First-principles data

We ran hybrid DFT (HSE06) on TlAlO2 in Pnma, orthorhombic and found that its calculated least direct gap is 3.75 eV.
We ran DFT (r2SCAN) on GeTaN3 in Cc, monoclinic and found that its calculated least direct gap is 2.87 eV.
In experiments on BaCd2As2 (P-3m1), the band gap is 0.73 eV (powder, photoluminescence). When BaCd2As2 in P63/mmc, hexagonal is calculated with hybrid DFT (HSE06), the calculated least direct gap is 0.60 eV.
We ran hybrid DFT (HSE06) on TlPaO4 in R-3m and found that its calculated least direct gap is 3.44 eV.
When La2ZnO2S2 in P42/nmc, tetragonal is calculated with hybrid DFT (HSE06), the calculated least direct gap is 3.54 eV.
When Cs2AgGaF6 in P-3m1 is calculated with hybrid DFT (HSE06), the calculated least direct gap is 4.92 eV.
In the lab, Al2O3 (α, R-3c) shows a band gap of 8.8 eV (direct). We ran hybrid DFT (HSE06) on CaIrO3-type Al2O3 in Cmcm and found that its calculated least direct gap is 6.49 eV.
When Rb2Cd3O4 in C2/c is calculated with hybrid DFT (HSE06), the calculated least direct gap is 2.06 eV.
We ran hybrid DFT (HSE06) on LaCuZnAsP in P3m1, trigonal and found that its calculated least direct gap is 1.27 eV.
We ran DFT (r2SCAN) on NaMg(CO3)F in P-6, hexagonal and found that its calculated least direct gap is 6.02 eV.
We ran hybrid DFT (HSE06) on LiHCl2 in R-3m, rhombohedral and found that its calculated least direct gap is 7.41 eV.
When La2GeI2 in P-3m1, trigonal is calculated with hybrid DFT (HSE06), the calculated least direct gap is 0.77 eV.
When AgC4N3 (silver tricyanomethanide) in P-1, triclinic is calculated with hybrid DFT (HSE06), the calculated least direct gap is 3.97 eV.
As measured, Bi2S3 (Pnma) has a smallest direct gap of 1.7 eV (electrodeposited film). When Bi2S3 in P-3m1 is calculated with hybrid DFT (HSE06), the calculated least direct gap is 1.42 eV.
We ran hybrid DFT (HSE06) on CsCeIO6 in P312 and found that its calculated least direct gap is 3.70 eV.
We ran r2SCAN+rVV10 on BaAuSeF in Cmme and found that its calculated least direct gap is 1.95 eV.
We ran hybrid DFT (HSE06) on CsAsO2 (cesium metaarsenite) in C2/m, monoclinic and found that its calculated least direct gap is 3.21 eV.
When GaTeCl in P63mc, hexagonal is calculated with hybrid DFT (HSE06), the calculated least direct gap is 2.81 eV.
We ran hybrid DFT (HSE06) on Lu3In3SiF22 in R-3, rhombohedral and found that its calculated least direct gap is 7.60 eV.
When BPO4 (boron phosphate) in Pa-3, cubic is calculated with hybrid DFT (HSE06), the calculated least direct gap is 9.20 eV.
When LiZn3AsSe2 in Imm2, orthorhombic is calculated with hybrid DFT (HSE06), the calculated least direct gap is 1.82 eV, the density is 4.95 g/cm³ and the energy above competing phases is 31 meV/atom.
Measurements on AgFeO2 (R-3m) find an optical gap of 1.82 eV (3-layer polytype, powder, diffuse reflectance). When delafossite AgFeO2 in R-3m is calculated with hybrid DFT (HSE06), the calculated least direct gap is 2.42 eV.
We ran hybrid DFT (HSE06) on vacancy-ordered double perovskite K2TiCl6 in Fm-3m and found that its calculated least direct gap is 3.41 eV.
When HgIn2S4 (Fd-3m) is measured, the smallest direct gap is 1.75 eV (optical reflection) and the density is 5.815 g/cm³ (spinel, X-ray density). When spinel mercury indium sulfide is calculated with hybrid DFT (HSE06), the calculated least direct gap is 1.72 eV, the density is 5.69 g/cm³ and the energy above competing phases is -34 meV/atom.
We ran hybrid DFT (HSE06) on Sr3Bi2Te2S4 in R-3m, rhombohedral and found that its calculated least direct gap is 1.56 eV.
When Y5As2O10(N3) in C2/m, monoclinic is calculated with r2SCAN+rVV10, the calculated least direct gap is 4.32 eV.
When BiF3 in P63cm is calculated with rev-vdW-DF2, the calculated least direct gap is 5.44 eV.
When cadmium metagermanate perovskite in Pnma, orthorhombic is calculated with hybrid DFT (HSE06), the calculated least direct gap is 2.94 eV.
We ran DFT (PBEsol) on Ca4BiAsI2 in R-3m, rhombohedral and found that its calculated least direct gap is 1.04 eV.
Measurements on AgNbO3 (Pbcm) find a band gap of 2.8 eV (polycrystal, UV-vis absorption). We ran hybrid DFT (HSE06) on AgNbO3 in C2/m and found that its calculated least direct gap is 3.33 eV.
When MgNiP2 in P21/c, monoclinic is calculated with DFT (r2SCAN), the calculated least direct gap is 0.64 eV.
Experimentally, Sb2Se2S (alloy, Pnma) has a band gap of 1.25 eV (nanostructure, optical absorption). When Sb2Se2S in R-3m, rhombohedral is calculated with hybrid DFT (HSE06), the calculated least direct gap is 0.52 eV.